Computed values

According to r²SCAN, Nb4AlC2P (space group P-6m2) has a density of states within about 0.4 eV of the Fermi level of 0.369 states/eV per atom.

According to PBEsol+SOC, Heusler AlCo2Ta has a net moment of 0.5 μB per atom. When AlCo2Ta (Fm-3m) is measured, the saturation moment per atom is 0.375 μB.

At the r²SCAN level, CsIF6(11-20) (space group R-3, no. 148) (12.2 Å film) shows an ionization potential of 7.7 eV.

At the PET-OMAD-S (machine-learned potential) level, ordered Mg0.2Cd0.8S0.6Te0.2Se0.2 (space group Pm, no. 6) shows a transverse speed of sound in a polycrystal of 1.760 km/s and an elastic Debye temperature of 197.3 K.

According to r²SCAN, L10 NiFe (space group P4/mmm, no. 123) has a density of states within about 0.4 eV of the Fermi level of 0.621 states/eV per atom, a spin polarisation near the Fermi level of -58.56 % and a largest spin moment on one atom of 2.937 μB. Experiment gives Fe0.5Ni0.5 (alloy, Fm-3m) an ordered moment of 2.54 μB (single crystal, for Fe, 300 K, disordered, neutron scattering).

According to MS0, As substituting for Sn in Mg6GaSn (space group P4/mmm) (1 in 8) (remark: doubtful: it includes the strain energy of another functional's geometry) has a substitution energy of -0.1 eV.

At the MN15-L level, Mo2C (space group I4/mcm) shows a density of states within about 0.4 eV of the Fermi level of 0.578 states/eV per atom.

According to GGA-PBEsol, HgAg2GeSe2Te2 (space group C2, no. 5) has a volume of 29 Å³ per atom.

According to optB86b-vdW, LaLi2NaP2(11-20) (space group P-3m1, no. 164) (10.7 Å film) has an ionization potential of 4.0 eV.

According to HSE06, BaYLiSe3 (space group P21/m) has a calculated band gap of 2.3 eV.

At the r²SCAN level, Al5Cu4Ru (space group Cm, no. 8) shows a lattice constant a of 12.15 Å, a lattice constant b of 4.077 Å and a lattice constant c of 6.709 Å.

According to HSE06, the point defect Y_K in TaHfK2O6 (space group Fm-3m, no. 225) (1 in 8) has a substitution energy of -9.3 eV.

According to EAM (force field), the (100) surface of WMo10 (space group C2/m) (14.3 Å film) has a surface energy of 2.3 J/m².

According to BEEF-vdW, the point defect Sb_i⁰ in GaIn5As2Sb4 (space group Pm, no. 6) (24-atom cell) has a density of states within about 0.4 eV of the Fermi level of 0.446 states/eV per atom.

According to GGA-PBEsol, the (100) surface of TaNi7As2 (space group I4/mmm) (7.3 Å film) has a calculated band gap of 0.0 eV.

At the r2SCAN+SOC level, Pt2Nb(100) (space group Immm, no. 71) (5.6 Å film) shows a density of states within about 0.2 eV of the Fermi level of 0.993 states/eV per atom.

According to r²SCAN, the point defect v_Co⁰ (13-fold site) in CuCo6Ti5 (space group C2/m, no. 12) (24-atom cell, from the pure elements) has a defect formation energy of 0.5 eV.

At the r²SCAN level, a slab model of the (110) surface of PtGe2 (about 11 Å thick, with Ir for the outermost Pt) shows a calculated band gap of 0.0 eV.

At the r²SCAN level, In2Mg5Sr (space group Immm, no. 71) shows a lattice constant a of 4.593 Å, a lattice constant b of 8.519 Å, a lattice constant c of 10.91 Å, a density of 3.414 g/cm³, a mean distance to the nearest neighbour of 2.949 Å and a shortest distance between two atoms of 2.866 Å.

At the r2SCAN+SOC level, the point defect Sn_In in InCu5 (space group P-62m, no. 189) (1 in 6) shows a density of states within about 0.4 eV of the Fermi level of 0.289 states/eV per atom.

At the HSE12s level, the (010) surface of ScHfAu4 (space group C2/m) (3.5 Å film) shows a calculated band gap of 0.0 eV.

At the HSE06 level, the point defect Zn_Cu in rhombohedral perovskite CuLaO3 (1 in 8) (remark: doubtful: it includes the strain energy of another functional's geometry) shows a substitution energy of -1.8 eV.

At the HSE03 level, tetragonal Heusler SnRh2Fe(100) (4.1 Å film) shows a calculated band gap of 0.0 eV.

According to HSE06, the point defect v_F⁰ in LiF2H (space group R-3m, no. 166) (32-atom cell) has a calculated widest gap near the Fermi level of 4.323 eV, a calculated gap between filled and empty levels of 4.323 eV, a net spin moment of the cell of 1 μB and a largest spin moment on one atom of 0.328 μB.